Calculated properties

Task: estimate the PBEsol result for ordered Ta<sub>0.5</sub>Nb<sub>0.5</sub>Bi (Cm).
Answer: theoretical density 12.85 g/cm^3, mean NN distance 2.850 Å, length of lattice vector a 12.91 Å, unit cell dimension b 3.804 Å, c-axis length 7.622 Å and cell angle beta (conventional cell) 107.2 degrees

Q: What does PBE give for rhodium aluminide (Pm-3m) (with the lattice vectors of NiAl)?
A: The elastic stiffness coefficient c<sub>44</sub> is 161.3 GPa, the ν<sub>VRH</sub> is 0.311, the aggregate compressional wave velocity V<sub>P</sub> is 7.460 km/s, the transverse acoustic velocity v<sub>T</sub> in polycrystalline form is 3.907 km/s and the Debye temperature from elastic constants is 566.5 K.

Q: What does PBEsol give for SrCaTi<sub>2</sub>O<sub>6</sub> (P4/mmm) (remark: doubtful)?
A: The m<sub>h</sub>* (harmonic average over directions) is 1.138 m0.

Q: What does PBE give for ZrCu<sub>2</sub>Au (Fm-3m)?
A: The enthalpy of formation is -0.29 eV per atom.

Task: estimate the GFN1-xTB (tight binding) result for GeTi<sub>3</sub>O<sub>8</sub> (P-4m2) (remark: doubtful: it relaxed to a cell whose proportions differ from the given one's by over 8%).
Answer: calculated E<sub>g</sub>^dir 1.714 eV

Q: What does revPBE give for ZrAgZnC<sub>2</sub> (I-4m2)?
A: The enthalpy of formation is 0.41 eV per atom.

Task: estimate the LDA result for fcc nickel (starting from cubic close packing).
Answer: V/N 10.1 Å3/atom
In the lab, it shows a volume of 10.94 Å³/atom (293 K, diffraction).

Task: estimate the rSCAN result for Mg2MoN2Br (P-6m2) (on the lattice of Mg2MoN2Cl) (remark: doubtful).
Answer: near-Fermi-level density of states (DOS, window half-width ≈ 0.2 eV) 0.372 states/eV per atom